First-principles data

## hexagonal Zr$_{4}$SiC$_{2}$ [P6$_{3}$/mmc], (0001)-oriented surface
r2SCAN results
surface energy: 1.6 J/m2

## Bi2SeS2 [Pnma], temperature: 600, bands: hse06, carriers: electrons, doping: 19
phonons at Γ and the response to a field (r²SCAN+rVV10) results
static permittivity, as AMSET was given it: 62.0
polar phonon's effective energy: 23 meV

## orthorhombic Y$_{2}$GaAs [Cmcm], (111)-oriented surface
r2SCAN results
surface energy: 0.9 J/m2

## CuHg2BSe4 [I-42m]
r²SCAN+rVV10 results
bulk modulus: 69 GPa

## orthorhombic Zr$_{3}$NiC [Cmcm], (011)-oriented surface, no spin
r2SCAN results
surface energy: 1.9 J/m2

## TlTi3N [#221]
PBEsol results
magnetic moment: 0.0 μB/atom

## Bi4Te5S [R-3m]
HSE06+D3 results
calculated least direct gap: 0.48 eV
density: 8.10 g/cm³
energy above competing phases: 1 meV/atom

## CsYHgSe3 [Cmcm]
HSEsol results
static dielectric constant: 13

## tetragonal Fe$_{5}$Al$_{4}$ [I4/mmm]
r²SCAN, from the optical spectrum results
plasma energy of the free electrons: 5.02 eV

## tetragonal Ca$_{3}$SnSe$_{4}$ [P4/mmm]
r²SCAN's bands fitted to HSE06's (with spin-orbit coupling) results
band gap of the bands used, in HSE06 with spin-orbit coupling: 0.64 eV

## rhombohedral Sn$_{2}$O$_{3}$ [R-3]
an independent-particle absorption spectrum (r²SCAN, shifted to HSE06's gap) results
calculated height of the onset of absorption above the band gap: 0.03 eV
birefringence at 589 nm: 0.051
refractive index at 589 nm: 2.02

## monoclinic Cs$_{2}$SiSe$_{4}$ [C2/m]
r2SCAN results
density: 3.96 g/cm³
energy above competing phases: -24 meV/atom
cohesive energy: 3.35 eV/atom

## rhombohedral CdAlSbTe [R3m]
r2SCAN results
volume: 32 Å³/atom

## rhombohedral NaSr$_{2}$Au$_{4}$ [R-3m]
r²SCAN, from the Fermi surface results
mean plasma frequency: 3.99 eV

## Bi2GeO5 [Cmc21], (311) surface
r²SCAN+rVV10 results
surface energy: 1.0 J/m2

## YFe6Ga6 [Immm]
r2SCAN results
magnetic moment: 1.0 μB/atom
observed: YFe6Ga6 (alloy, I4/mmm): saturation moment per atom = 0.6615 μB (magnetization)

## monoclinic Sb$_{2}$TeS$_{2}$ [C2/m]
derived from AMSET without the carriers' screening of phonons (r²SCAN's bands fitted to HSE06's, with spin-orbit coupling), and from the phonons' Boltzmann equation (r²SCAN+rVV10) results
peak figure of merit with electrons at 600 K for the lattice scaled from 300 K: 0.365

## orthorhombic La$_{4}$CO$_{3}$ [Cmmm]
r2SCAN results
phonon-limited resistivity at 300 K along the best direction in r2SCAN: 24.67 μΩ cm
ratio of the highest to the lowest resistivity by direction in r2SCAN: 1.14
phonon-limited resistivity at 77 K by Ziman's formula in r2SCAN: 2.94 μΩ cm
rise of the phonon-limited resistivity with temperature at 300 K in r2SCAN: 0.395 % per K
Drude lifetime of the electrons at 300 K in r2SCAN: 8.3 fs
plasma energy in r2SCAN: 4.72 eV

## Ni3Hg2S2 [R-3m]
G0W0@r²SCAN results
lifetime of electrons at 2 eV by G0W0: 4.4 fs
inelastic mean free path of electrons at 2 eV by G0W0: 3.2 nm
inelastic mean free path of electrons at 5 eV by G0W0: 1.2 nm
lifetime of holes at 2 eV by G0W0: 1.9 fs
inelastic mean free path of holes at 2 eV by G0W0: 0.21 nm

## pseudobrookite-type Sc$_{2}$TiO$_{5}$, temperature: 300, mass of: Sc, mass: 175.0
Boltzmann equation in r²SCAN, with Sc's mass set to 175 results
share of the lattice thermal conductivity that is tunnelling between modes at 300 K by the Boltzmann equation in r2SCAN, with one element's mass changed: 5.06 %
share of the heat-carrying phonons' scattering that is by four-phonon collisions at 300 K by the Boltzmann equation in r2SCAN, with one element's mass changed: 5.7 %
free path beyond which half of the heat is carried at 300 K by the Boltzmann equation in r2SCAN, with one element's mass changed: 55.4 nm
lattice thermal conductivity along a at 300 K by the Boltzmann equation in r2SCAN, with one element's mass changed: 8.86 W/(m K)
lattice thermal conductivity along b at 300 K by the Boltzmann equation in r2SCAN, with one element's mass changed: 6.31 W/(m K)
lattice thermal conductivity along c at 300 K by the Boltzmann equation in r2SCAN, with one element's mass changed: 9.02 W/(m K)

## Gd4Mo4O11 [Pbam]
r²SCAN, with PBEsol+U's ε∞ results
highest vibration at Γ, with the longitudinal shift: 699 cm⁻¹
largest principal refractive index: 3.55

## orthorhombic Sr$_{2}$SnO$_{4}$ [Pbam]
Meep, on r²SCAN with the gap of HSE06 results
wire-grid extinction ratio at 193 nm: 9.3 dB
wire-grid transmittance at 193 nm: 57 %

## orthorhombic SmIrSb [Pnma]
r2SCAN results
ratio of the second-greatest to the greatest of the three principal plasma energies: 0.62
share of sunlight that a flat surface absorbs: 51 %
transmittance of daylight through a film 10 nm thick: 36 %
plasmonic quality −ε1/ε2 at 633 nm: 0.00
reflectance at 633 nm: 43 %
contrast of the reflectance between polarisations at 633 nm: 20 points

## SrLaZnRuO6 [F-43m]
Meep, on r²SCAN with the gap of HSE06 results
wire-grid extinction ratio at 365 nm: 9.0 dB
wire-grid transmittance at 365 nm: 78 %

## tetragonal MnCo$_{5}$Ga$_{2}$ [I4/mmm]
r2SCAN results
density: 8.75 g/cm³
energy above competing phases: 28 meV/atom
cohesive energy: 4.19 eV/atom
states at Fermi level: 0.27 per eV per atom

## tetragonal Ta$_{5}$Sb$_{4}$ [I4/m]
r2SCAN results
formation energy: -0.2 eV/atom

## orthorhombic MnScGaS$_{4}$ [Imma]
r2SCAN results
largest atomic moment: 4.30 μB
magnetisation: 0.00 T
lead of parallel spins over the best other order: -18 meV per magnetic atom

## tavorite-type Fe(SO$_{4}$)F [C2/c]
Boltzmann equation in r²SCAN+U results
share of the lattice thermal conductivity that is tunnelling between modes at 300 K by the Boltzmann equation in r2SCAN+U: 9.99 %
mean width of the phonons, as a share of their frequency, in r2SCAN+U at 300 K: 3.0 %

## hexagonal Mg$_{2}$Sn$_{3}$O$_{8}$ [P6$_{3}$mc]
r2SCAN results
shear modulus: 63 GPa
Young's modulus: 163 GPa

## tetragonal AgMg$_{2}$AlSe$_{4}$ [I-42m]
perturbation theory (r²SCAN) results
electronic permittivity, as AMSET was given it: 5.0

## rhombohedral CdGa$_{4}$Bi$_{4}$S [R3m], temperature: 300, mass of: Ga, mass: 209.0
Boltzmann equation in r²SCAN+rVV10, with Ga's mass set to 209 results
remark: without scattering by electrons; metallic, and in good metals electrons carry most of the heat; the lattice part leaves out scattering by electrons, so may be too high
mean lattice thermal conductivity at 300 K by the Boltzmann equation in r2SCAN, with one element's mass changed: 5.08 W/(m K)
lattice thermal conductivity in its best direction at 300 K by the Boltzmann equation in r2SCAN, with one element's mass changed: 5.97 W/(m K)
lattice thermal conductivity in its worst direction at 300 K by the Boltzmann equation in r2SCAN, with one element's mass changed: 3.28 W/(m K)
ratio of the best direction's lattice thermal conductivity to the worst's at 300 K by the Boltzmann equation in r2SCAN, with one element's mass changed: 1.82
mean lattice thermal conductivity with one isotope of each element at 300 K by the Boltzmann equation in r2SCAN, with one element's mass changed: 5.12 W/(m K)
lattice thermal conductivity along a at 300 K by the Boltzmann equation in r2SCAN, with one element's mass changed: 5.97 W/(m K)

## tetragonal BaNb$_{7}$O$_{9}$ [P4/mmm], gap: HSE06, wavelength: 365, period: 100, width: 30, height: 150
PBEsol, with independent particles results
film's refractive index n at 365 nm: 1.85
film's extinction coefficient k at 365 nm: 1.91